According to HSE06, the neutral In vacancy (site 2 of 3) in scandium indium sulfide (ScIn₃S₆) (#11) (cell size N_atoms = 40) has a calculated width of the largest electronic gap close to E_F of 1.768 eV and a calculated energy gap between occupied and unoccupied states of 0.000 eV. At the mTASK level, rhombohedral perovskite GaLaO₃ shows a calculated width of the largest electronic gap close to E_F of 5.390 eV and a calculated energy gap between occupied and unoccupied states of 5.390 eV. In the lab, GaLaO3 (orthorhombic perovskite, Pnma) shows a band gap of 4.4 eV. According to r²SCAN, neutral Pb on the Hg site in HgPb₂S₂I₂ (#12) (cell size N_atoms = 35) has a calculated width of the largest electronic gap close to E_F of 2.112 eV and a calculated energy gap between occupied and unoccupied states of 2.112 eV. At the evGW0@r²SCAN level, Cl incorporated on the N sublattice in CN (#58) (1 out of 16) shows a calculated width of the largest electronic gap close to E_F of 1.656 eV and a calculated energy gap between occupied and unoccupied states of 1.656 eV. According to HSE06, tetragonal WO3 (P4/ncc) has a calculated width of the largest electronic gap close to E_F of 2.359 eV and a calculated energy gap between occupied and unoccupied states of 2.359 eV. Measurements on WO3 (P21/c) find a band gap of 2.8 eV (approximate). At the HSE06+D3(BJ) level, Sb substituting for Se (site 5 of 7) in W3MoSe7Te (Pm) (1 in 28) (remark: doubtful: the cell isn't fully relaxed) shows a calculated width of the largest electronic gap close to E_F of 0.831 eV and a calculated energy gap between occupied and unoccupied states of 0.000 eV. At the LDA level, Hg substituting for Ag in KAgF6 (R-3m) (1 in 4) (remark: doubtful) shows a calculated width of the largest electronic gap close to E_F of 0.356 eV. According to N12, Cr incorporated on the Te sublattice (4-fold site) in gallium telluride (Ga₂Te₅) (#87) (1 out of 20) has a calculated width of the largest electronic gap close to E_F of 1.000 eV and a calculated energy gap between occupied and unoccupied states of 1.000 eV. As measured, Ga2Te5 (I4/m) has a smallest direct gap of 1.36 eV (film, optical absorption corrected for scattering).